Simulation summary

formula & symmetry & system & method & remark & result & observed \\
\hline
monoclinic Au$_2$In$_2$O$_3$S$_3$ & No. 5 & - & SevenNet-0 (machine-learned potential) & - & bulk modulus 30 GPa & - \\
cubic Sn$_3$SiC$_4$ & No. 215 & -1.6% biaxial strain in the (001) plane & DFT (LDA) & - & lowest optical phonon at the zone centre (negative if imaginary) 141.5 cm⁻¹; mean electronic relative permittivity 8.886; long-wavelength refractive index (mean over directions) 2.981 & - \\
cubic MoRu$_2$Al intermetallic & No. 225 & - & DFT (LDA) & - & lowest optical phonon at the zone centre (negative if imaginary) 152.5 cm⁻¹ & - \\
α-quartz silica & No. 152 & -1.5% biaxial strain in the (0001) plane, other dimensions held & DFT-PBE & - & mean distance to the nearest neighbour 1.635 Å; shortest distance from O to its first shell of neighbours 1.635 Å; longest distance from O to its first shell of neighbours 1.639 Å & - \\
PbSiGe2 & P-4m2 & - & rVV10 & doubtful & density of states within about 0.2 eV of the Fermi level 0.140 states/eV per atom & - \\
B2 MgAu & Pm-3m & - & DFT-r2SCAN & - & density of states within about 0.2 eV of the Fermi level 0.268 states/eV per atom; mean Fermi velocity 14.07 10⁵ m/s & - \\
cubic nickel monosilicide & No. 225 & - & GFN1-xTB (tight binding) & - & volume 14.5 Å³ per atom & NiSi (Pnma): volume 12.10 Å³/atom (diffraction) \\
LaGe2 & P6/mmm & - & PET-OMat-S (machine-learned potential) & - & volume 24.4 Å³ per atom & - \\
monoclinic GeSi$_2$O$_6$ & No. 5 & +1.5% biaxial strain in the (010) plane & DFT-PBE & doubtful & longest distance from O to its first shell of neighbours 1.771 Å & - \\
SrAlSnH & P3m1 & - & HSE06@PBE & - & calculated smallest direct gap 1.672 eV & - \\
orthorhombic zinc chloride & No. 58 & - & LAK & - & volume 21.4 Å³ per atom & ZnCl2 (P21/c): volume 25.10 Å³/atom (diffraction) \\
4H-silicon carbide & - & started as P63mc & DFT-r2SCAN & - & energy relative to the P3m1 structure -0.59 meV/atom & - \\